[r2SCAN] U2Hf (space group P6/mmm): average volume per atom = 20.3 A^3/atom
[PBEsol] TiMo3N4 (space group P2/m): average volume per atom = 9.7 A^3/atom
[HISS] Ni8B3C (space group P422), (110) in-plane biaxial strain of -1.2%: average volume per atom = 8.2 A^3/atom
[rev-vdW-DF2] C2HgN2O2 (space group Cmce): average volume per atom = 15.5 A^3/atom
[r2SCAN] Cs2HI (space group P4/mbm), +0.5% biaxial strain in the (001) plane: average volume per atom = 43.4 A^3/atom
[SevenNet-l3i5 (machine-learned potential)] TaCoCu2 (space group Pmmn): average volume per atom = 12.8 A^3/atom
[r2SCAN] CsNaVF2Br4 (space group I-4m2): average volume per atom = 29.4 A^3/atom
[rev-vdW-DF2] ordered Sn0.5Ge0.5S0.5Te0.5 (space group Pm): average volume per atom = 26.5 A^3/atom
[PBEsol] Fe3Ir2PdNi6 (space group Pmm2): average volume per atom = 11.7 A^3/atom
[r2SCAN] Sr2ZrTaO6 (space group Fm-3m), -1.5% uniaxial deformation along [110]: average volume per atom = 13.6 A^3/atom
[PBEsol] MoPt5Cu4 (space group P4/mmm): average volume per atom = 13.6 A^3/atom
[r2SCAN] ZrRh6Al (space group P4/mmm), (001) in-plane biaxial strain of -2%: average volume per atom = 14.3 A^3/atom
[PBEsol] Ti3GeN2 (space group P63/mmc), -0.75% biaxial strain in the (11-20) plane: average volume per atom = 11.3 A^3/atom
[r2SCAN] ordered HgSe0.75Te0.25 (space group R3m), (0001) in-plane biaxial strain of -2%: average volume per atom = 30.4 A^3/atom
[HSE06] Sc4GaC2Pb (space group P-6m2): average volume per atom = 18.0 A^3/atom
[HSE06] In4CuO7 (space group C2/m): average volume per atom = 13.7 A^3/atom
[PBEsol] KCN (space group R3m), at 20 GPa: average volume per atom = 12.6 A^3/atom
[SevenNet-0 (machine-learned potential)] CrCo3 (space group I4/mmm), (001) in-plane biaxial strain of +1%: average volume per atom = 10.8 A^3/atom
[r2SCAN] TiSnS4 (space group P-4m2): average volume per atom = 21.8 A^3/atom
[rVV10] C10H10O2S2 (space group C2/c), +1.5% biaxial strain in the (010) plane: average volume per atom = 10.3 A^3/atom; vs measured: unstrained C10H10O2S2 (C2/c): volume = 10.54 Å³/atom (153 K, diffraction)
[PBEsol] ordered Ge0.8Sn0.2O (space group I4): average volume per atom = 14.2 A^3/atom
[SevenNet-0 (machine-learned potential)] NaReF6 (space group Fm-3m): average volume per atom = 19.3 A^3/atom
[r2SCAN] SnHgS2 (space group P3m1), external pressure of 2 GPa: average volume per atom = 28.6 A^3/atom
[HISS] Ta3PbC (space group Cmcm): average volume per atom = 16.7 A^3/atom
[PET-MAD-S 1.6 (machine-learned potential)] AuNi2InSn4 (space group P-3m1), (11-20) in-plane biaxial strain of -0.5%: average volume per atom = 20.5 A^3/atom
[HSE06] TaW4Cr4 (space group I4/mmm), external pressure of 6 GPa: average volume per atom = 13.8 A^3/atom
[HSE06] Mn3Au5 (space group Cmmm), external pressure of 6 GPa: average volume per atom = 16.5 A^3/atom
[r2SCAN] GaB4As3P2 (space group R3m): average volume per atom = 14.4 A^3/atom
[HSE06] zircon lutetium vanadate, (001) in-plane biaxial strain of +3%: average volume per atom = 13.5 A^3/atom; vs measured: unstrained LuVO4 (I41/amd): volume = 12.80 Å³/atom (298 K, diffraction)
[LAK] YHf2N3 (space group I4/mmm): average volume per atom = 12.7 A^3/atom
[r2SCAN+rVV10] Sn6H18F2N2Pd (space group C2/m), external pressure of 3 GPa: average volume per atom = 12.0 A^3/atom
[PET-MAD-S 1.6 (machine-learned potential)] ZnGa2SnO6 (space group R3), +3% uniaxial deformation along [11-20]: average volume per atom = 10.6 A^3/atom